With HISS, we obtain for BiSb3S4Te2 in Cm, #8 (uniaxial [010] strain of +2%) a computed smallest valence-to-conduction band gap at the same k-point of 1.039 eV.
With r2SCAN meta-GGA, we obtain for Sn2CaK2S4 in C2/m, #12 ((100) plane strained biaxially by +3.6%, remaining dimensions unchanged) a computed smallest valence-to-conduction band gap at the same k-point of 1.380 eV.
With DFT (PBEsol), we obtain for NaCl-type cadmium sulphide (uniaxial [111] strain of -1%) (remark: doubtful: the gap is so narrow that the bands may be crossed or inverted) a computed smallest valence-to-conduction band gap at the same k-point of 1.747 eV. When unstrained CdS (greenockite, P63mc) is measured, the band gap is 2.4 eV.
With HSE06 hybrid DFT, we obtain for BaSe3 in P-421m a computed smallest valence-to-conduction band gap at the same k-point of 2.016 eV. Experiment gives it a smallest direct gap of 1.7 eV (powder, optical absorption edge).